Calculated properties

[HSEsol] YGG (Ga5Y3O12): effective isotropic shear modulus μ = 94.2 GPa, effective isotropic Young modulus Y = 242 GPa, aggregate Poisson's ratio = 0.283, elastic constant C11 = 304 GPa, elastic constant C12 = 126 GPa, elastic constant C13 = 126 GPa [measured: shear modulus 92 GPa (garnet, single crystal, average from measured elastic constants, Brillouin scattering), Young's modulus 235 GPa (garnet, single crystal, average from measured elastic constants, Brillouin scattering), Poisson's ratio 0.28 (garnet, single crystal, average from measured elastic constants, Brillouin scattering), C11 287 GPa (single crystal), C12 117.3 GPa (garnet, single crystal, 300 K)]
[LAK] cubic BP: unit-cell parameter a = 4.557 Å [measured: a = 4.538 Å (zinc blende, single crystal, 100 K, single-crystal XRD)]
[rev-vdW-DF2] rock-salt VO (Fm-3m): calculated E_gap = 0.6 eV
[r2SCAN0] Pr2Te4O11 (C2/c, monoclinic): V/N = 16 Å³ per atom [measured: volume 15.30 Å³/atom (diffraction)]
[revPBE+D3] rock-salt NaCl (Fm-3m) (remark: of the electrons alone, at long wavelengths): real part of the refractive index = 1.58, optical birefringence = 0.000 [measured: refractive index 1.544 (rocksalt, white light)]
[PBE+D3] orthorhombic Ni2Si: bulk modulus K = 213 GPa [measured: bulk modulus 147 GPa (Pbnm, third-order Birch-Murnaghan fit to 75 GPa, X-ray diffraction)]
[r2SCAN] LaB6 (Pm-3m, cubic): cohesive energy E_coh = 6.47 eV atom⁻¹ [measured: cohesive energy 6.249 eV per atom (atomisation enthalpy at 298 K, laser-induced fluorescence)]
[PBE0] T′-phase CuNd2O4 (remark: 4f moments left out): Cu spin moment = 0.66 μB [measured: ordered moment 0.46 μB (for Cu, neutron scattering)]